Computed values

crystal	symmetry	case	theory	remark	result	experiment
AlPd2Y	#194	-	OFR2	-	computed VBM–CBM gap 0.0 eV	-
CuGeLa2	#225	-	r²SCAN	-	density ρ 6.745 g/cm^3; average nearest-neighbor distance ⟨dNN⟩ 3.211 Å; lattice parameter along the a axis 7.415 Å; average nearest-neighbor distance at the 8-coordinate Cu site 3.211 Å	-
L10-ordered IrMn	-	-	PBEsol+SOC	-	density of states N(E) averaged over approximately EF ± 0.4 eV 1.084 states/eV per atom; largest atomic spin magnetic moment 2.573 μB; maximum on-site orbital magnetic moment (absolute value) 0.084 μB	-
AgAuO4Sr2	#12	biaxial ε∥ = -0.5%, (100) plane	r²SCAN	-	min. optical phonon freq. at Γ (imag. as negative) 57.24 cm⁻¹	-
Cd5ZnSeS3Te2	Cm	-	r²SCAN	without LO-TO splitting	highest optical phonon frequency at Γ 290 cm⁻¹	-
HfNbSe4	#10	-	rVV10	-	mean atomic volume 24 Å³/atom	-
Hf2Co	I4/mcm	-	r²SCAN	-	density ρ 12.94 g/cm^3; average nearest-neighbor distance ⟨dNN⟩ 2.676 Å; lattice parameter along the a axis 6.221 Å; lattice parameter c 5.516 Å; average nearest-neighbor distance at the 15-coordinate Hf site 3.131 Å	-
Cu4MnSe4	I-42m	-	r²SCAN	-	mean atomic volume 19 Å³/atom	-
CdCr4MnSe8	#216	fixed MgMnCr4Se8 cell	PBEsol+DMFT	-	long-time d-shell moment in the paramagnet (maximum over sites) 4.748 μB; largest instantaneous d-shell magnetic moment 4.777 μB	-
Mg2PbSb4Si	#82	-	PET-OMat-S (machine-learned potential)	-	bulk modulus 36 GPa	-
AlBa3Pd3Si2Zn3	#8	-	r²SCAN	-	mean atomic volume 24 Å³/atom	-
Pb4HgS3Se2	I4mm	-	PBEsol	without LO-TO splitting	highest optical phonon frequency at Γ 195 cm⁻¹	-
wurtzite indium antimonide	-	-	r²SCAN	-	mean atomic volume 35 Å³/atom	InSb (F-43m): volume = 33.85 Å³/atom (diffraction)
N4NbZr3	#221	-	r²SCAN	-	density ρ 7.487 g/cm^3; average nearest-neighbor distance ⟨dNN⟩ 2.271 Å; lattice parameter along the a axis 4.543 Å; mean interatomic distance between zirconium and its 6 nearest neighbouring atoms 2.271 Å; mean interatomic distance between niobium and its 6 nearest neighbouring atoms 2.271 Å	-
HgPb3S2Se2	Pmm2	-	LDA	-	min. optical phonon freq. at Γ (imag. as negative) 25.79 cm⁻¹	-
chromium tetraphosphide	#71	-	PBEsol	-	mean atomic volume 16 Å³/atom	-
Cd2Ir	#225	-	PBEsol	-	mean atomic volume 21 Å³/atom	-
CdO2Pb	#62	pressurized to 8 GPa	PET-OMat-S+D3(BJ) (machine-learned potential)	-	mean atomic volume 15 Å³/atom	-
Al5As2P3	#160	-	PET-OMat-S (machine-learned potential)	-	G_Hill 43.60 GPa; E_VRH 109.7 GPa; elastic stiffness coefficient c11 141.5 GPa; elastic stiffness coefficient c12 46.48 GPa; elastic stiffness coefficient c13 37.82 GPa; elastic stiffness coefficient c33 151.1 GPa	-
Ag2GeHgS2Se2	#42	fixed Ag2HgSnS2Se2 cell	r²SCAN	-	average nearest-neighbor distance ⟨dNN⟩ 2.434 Å; average nearest-neighbor distance at the 4-coordinate Ge site 2.340 Å	-
RbScTe2	P63/mmc	-	PBEsol	-	Debye temperature from elastic constants 203.6 K	-
BeHF	I212121	-3% biaxial strain in the (100) plane	PET-MAD-S 1.6 (machine-learned potential)	-	energy difference ΔE with respect to the unstrained lattice 4.107 meV/atom; average in-plane stress (σxx + σyy)/2 (tensile > 0) -2.184 GPa	-
Cs2Nb2SSe4Te	#1	-	r²SCAN	-	mean atomic volume 35 Å³/atom	-
CaLaNi2Si4	#38	biaxial ε∥ = +3%, (100) plane	TM	-	density of states N(E) averaged over approximately EF ± 0.2 eV 0.442 states/eV per atom	-
LiCa2Mg3Au6	Cmmm	-	PBEsol	doubtful: it relaxed to a cell whose proportions differ from the given one's by over 8%	bulk modulus 68 GPa	-
In5P3Sb2	#119	-	PBEsol	-	elastic stiffness coefficient c44 32.46 GPa; Poisson's ratio (Voigt–Reuss–Hill average) 0.298; empirical Vickers hardness estimate 3.853 GPa; longitudinal wave velocity of the polycrystalline aggregate 4.117 km s⁻¹; transverse sound velocity vt of the polycrystalline aggregate 2.207 km s⁻¹; Debye temperature from elastic constants 239.2 K	-
InSe2Y	#166	-	r²SCAN	-	average electron effective mass 0.71 m₀	-
F6NO2V	#65	pressurized to 4 GPa	r2SCAN+D3(BJ)-ATM	-	computed VBM–CBM gap 3.5 eV	-
As2BaCdSr	#36	-3% equibiaxial strain in (001), other strain components zero	PBEsol	-	computed smallest direct gap 0.631 eV	-
Mn3Al2Sn	P-3m1	-	PBEsol	-	density of states N(E) averaged over approximately EF ± 0.2 eV 1.063 states/eV per atom; spin polarization P close to the Fermi level -82.58 %; G_Hill 37.07 GPa; E_VRH 103.5 GPa; elastic stiffness coefficient c11 265.7 GPa; elastic stiffness coefficient c12 132.3 GPa	-
Hf4Zr	#87	-	r²SCAN	-	heat of formation 0.1 eV per atom	-
bromellite (beryllium oxide)	-	+2% axial strain in the [11-20] direction	PBEsol	-	mean atomic volume 7 Å³/atom	unstrained BeO (P63mc): volume = 6.90 Å³/atom (diffraction)